Simulation summary

Q: What does MACE-MPA-0 (machine-learned potential) give for InNi2PdSb in P3m1, #156 (at 7.5 GPa)?
A: The atomic volume is 15.9 Å³/atom.

Q: What does rev-vdW-DF2 give for Au2CaTe2 in P-3m1, #164?
A: The atomic volume is 28.3 Å³/atom.

Q: What does SevenNet-0 (machine-learned potential) give for foordite Nb2O6Sn (uniaxial strain ε = -3.6% along [100])?
A: The atomic volume is 13.5 Å³/atom.
As measured, unstrained Nb2O6Sn (C2/c) has a volume of 12.87 Å³/atom (diffraction).

Task: estimate the GGA-PBEsol result for Cd2HgS4Zn in P-42m, #111.
Answer: atomic volume 23.3 Å³/atom

Task: estimate the HSE result for LaInAl in P63/mmc (remark: doubtful: it relaxed to a cell whose proportions differ from the given one's by over 8%).
Answer: atomic volume 26.5 Å³/atom

Q: What does r²SCAN give for Cd4Hg2Se2TeS3 in C2 (at 2 GPa)?
A: The atomic volume is 27.3 Å³/atom.

Q: What does r²SCAN give for CaO2 in C2/c, #15 (-4.5% isotropic strain within the (001) plane)?
A: The atomic volume is 11.7 Å³/atom.

Q: What does r²SCAN+rVV10 give for Cl2HgO2Sn2 in C2/m, #12?
A: The atomic volume is 21.2 Å³/atom.